Calculated properties

We ran PBE+U on sodium silver manganese oxide (NaAgMnO2) (Cccm) and found that its lattice parameter a is 9.019 Å, its lattice parameter b is 9.443 Å and its c-axis lattice parameter is 7.210 Å.
When magnesium zinc tungsten nitride (Mg3Zn3W2N8) (Pm) ((001)-plane biaxial strain: +3%) is calculated with DFT (PBEsol), the lattice parameter a is 5.425 Å, the lattice parameter b is 6.821 Å, the c-axis lattice parameter is 5.578 Å, the density is 6.024 g cm⁻³, the mean NN distance is 1.949 Å and the shortest Mg nearest-neighbour distance is 2.070 Å.
We ran DFT-LDA on β-Zr2N2S and found that its lattice parameter a is 3.571 Å, its c-axis lattice parameter is 12.62 Å, its density is 5.777 g cm⁻³, its mean NN distance is 2.241 Å, its shortest N nearest-neighbour distance is 2.108 Å and its maximum distance from N to its first-shell neighbors is 2.161 Å. As measured, it has a = 3.602, c = 12.817 Å (powder, diffraction).
When NaMn2Si3O9 (P-1) is calculated with PBE+U, the lattice parameter a is 6.588 Å, the lattice parameter b is 7.244 Å and the c-axis lattice parameter is 7.498 Å.
When yttrium nickel carbide (Y3Ni7C2) (P6_3/mmc) is calculated with DFT (PBE), the lattice parameter a is 5.129 Å and the c-axis lattice parameter is 13.89 Å.
We ran DFT (PBEsol) on zirconium titanium silicide (ZrTi3Si4) (Pmm2) and found that its lattice parameter a is 3.660 Å, its lattice parameter b is 7.497 Å, its c-axis lattice parameter is 4.429 Å, its density is 4.745 g cm⁻³ and its mean NN distance is 2.606 Å.
We ran PBE+U on barium rhodium chromium oxide (Ba3RhCrO6) (R-3c) and found that its lattice parameter a is 10.13 Å and its c-axis lattice parameter is 11.36 Å.
We ran DFT (PBE) on iron nickel fluoride (FeNiF4) (Cmmm) and found that its lattice parameter a is 6.667 Å, its lattice parameter b is 6.743 Å, its c-axis lattice parameter is 3.207 Å, its density is 4.389 g cm⁻³ and its mean NN distance is 2.010 Å.
We ran DFT (PBEsol) on manganese nickel mercury silicide (Mn2Ni4HgSi) (R-3m) and found that its lattice parameter a is 4.065 Å, its c-axis lattice parameter is 20.40 Å, its density is 9.784 g cm⁻³ and its mean NN distance is 2.380 Å.
We ran DFT (PBE) on tungsten molybdenum nitride (WMo3N4) (P2/m) and found that its lattice parameter a is 4.946 Å, its lattice parameter b is 2.858 Å, its c-axis lattice parameter is 5.715 Å, its density is 10.85 g cm⁻³, its mean NN distance is 2.175 Å and its ∠(a, c) of the conventional cell is 90.03 deg.
When Ga4PAs3 (I-42m) is calculated with DFT (PBE), the lattice parameter a is 5.685 Å, the c-axis lattice parameter is 11.37 Å, the density is 4.832 g cm⁻³, the mean NN distance is 2.432 Å, the shortest P nearest-neighbour distance is 2.402 Å and the maximum distance from P to its first-shell neighbors is 2.402 Å.
We ran DFT (PBEsol) on Zn2SnSiO6 (R3) ((0001)-plane biaxial strain: +1.2%) and found that its lattice parameter a is 5.139 Å, its c-axis lattice parameter is 13.57 Å, its density is 5.997 g cm⁻³, its mean NN distance is 1.885 Å, its shortest Zn nearest-neighbour distance is 1.983 Å and its maximum distance from Zn to its first-shell neighbors is 2.252 Å.
When rock-salt NaBr (Fm-3m) is calculated with r2SCAN meta-GGA, the lattice parameter a is 5.939 Å, the density is 3.263 g cm⁻³ and the mean NN distance is 2.969 Å. As measured, it has a = 5.977 Å (NaCl structure, 299 K) and a density of 3.203 g/cm³ (rock salt, 298 K, X-ray density).
We ran DFT (PBEsol) on Ni3Sb2PBr (C2) ([100] axis strained uniaxially by +1.5%) and found that its lattice parameter a is 11.24 Å, its lattice parameter b is 7.773 Å, its c-axis lattice parameter is 7.871 Å, its density is 7.302 g cm⁻³, its mean NN distance is 2.322 Å and its shortest Br nearest-neighbour distance is 2.343 Å.
When scandium aluminum nitride (ScAlN2) (I4_1/amd) ((001)-plane biaxial strain: +0.8%) is calculated with DFT (PBEsol), the lattice parameter a is 4.384 Å, the c-axis lattice parameter is 8.321 Å, the density is 4.151 g cm⁻³, the mean NN distance is 2.033 Å, the shortest N nearest-neighbour distance is 1.986 Å and the maximum distance from N to its first-shell neighbors is 2.194 Å.
When Al2NbSbO8 (Cm) is calculated with r2SCAN meta-GGA, the lattice parameter a is 12.10 Å, the lattice parameter b is 3.798 Å, the c-axis lattice parameter is 6.424 Å, the density is 4.673 g cm⁻³, the mean NN distance is 1.855 Å and the ∠(a, c) of the conventional cell is 107.3 deg.
When barium lead vanadium selenide (BaPbV2Se6) (P-6m2) (pressurized to 4 GPa) is calculated with DFT (PBE), the lattice parameter a is 6.814 Å, the c-axis lattice parameter is 5.672 Å, the density is 6.700 g cm⁻³, the mean NN distance is 2.667 Å, the shortest V nearest-neighbour distance is 2.476 Å and the maximum distance from V to its first-shell neighbors is 2.494 Å.
We ran DFT (PBE) on tantalum iridium oxide (TaIrO4) (P2_1/c) and found that its lattice parameter a is 5.037 Å, its lattice parameter b is 4.998 Å, its c-axis lattice parameter is 5.015 Å, its density is 11.50 g cm⁻³, its mean NN distance is 2.032 Å and its ∠(a, c) of the conventional cell is 90.20 deg.
We ran DFT (PBE) on calcium cadmium arsenide (CaCd2As2) (P-3m1) ((0001)-plane biaxial strain: -1.5%) and found that its lattice parameter a is 4.385 Å, its c-axis lattice parameter is 7.303 Å, its density is 5.663 g cm⁻³, its mean NN distance is 2.781 Å, its shortest As nearest-neighbour distance is 2.712 Å and its maximum distance from As to its first-shell neighbors is 3.058 Å. In experiments on unstrained CaCd2As2 (CaAl2Si2 type, P-3m1), a = 4.391, c = 7.184 Å (X-ray diffraction) and the density is 5.74 g/cm³ (X-ray density, X-ray diffraction).
We ran DFT (PBE) on barium hafnium oxide (Ba2HfO4) (I4/mmm) (pressurized to 4 GPa) and found that its lattice parameter a is 4.149 Å, its c-axis lattice parameter is 13.45 Å, its density is 7.414 g cm⁻³, its mean NN distance is 2.243 Å, its maximum distance from Ba to its first-shell neighbors is 2.936 Å and its dilatation ΔV/V is -3.302 %.
We ran PBE+U on CaVF7 (P21/m) and found that its lattice parameter a is 5.213 Å, its lattice parameter b is 6.120 Å, its c-axis lattice parameter is 7.628 Å and its ∠(a, c) of the conventional cell is 106.9 deg.
We ran r2SCAN meta-GGA on In6Ga2Te7S (Amm2) ([100] axis strained uniaxially by +1%) and found that its lattice parameter a is 6.989 Å, its lattice parameter b is 11.98 Å, its c-axis lattice parameter is 12.01 Å, its density is 5.787 g cm⁻³, its mean NN distance is 2.847 Å and its shortest S nearest-neighbour distance is 2.500 Å.
When gold iron telluride (AuFeTe2) (Cm) ([100] axis strained uniaxially by +4.5%) is calculated with DFT (PBEsol), the lattice parameter a is 7.607 Å, the lattice parameter b is 4.190 Å, the c-axis lattice parameter is 7.253 Å, the density is 7.794 g cm⁻³, the mean NN distance is 2.543 Å and the shortest Fe nearest-neighbour distance is 2.474 Å.
We ran DFT (PBE) on 10H-ZnS and found that its lattice parameter a is 3.848 Å, its c-axis lattice parameter is 31.45 Å, its density is 4.011 g cm⁻³, its mean NN distance is 2.357 Å, its shortest S nearest-neighbour distance is 2.357 Å and its maximum distance from S to its first-shell neighbors is 2.361 Å. As measured, it has a = 3.824, c = 31.2 Å (10-layer polytype, diffraction). As measured, ZnS (phase not stated) has a density of 4 g/cm³ (pigment).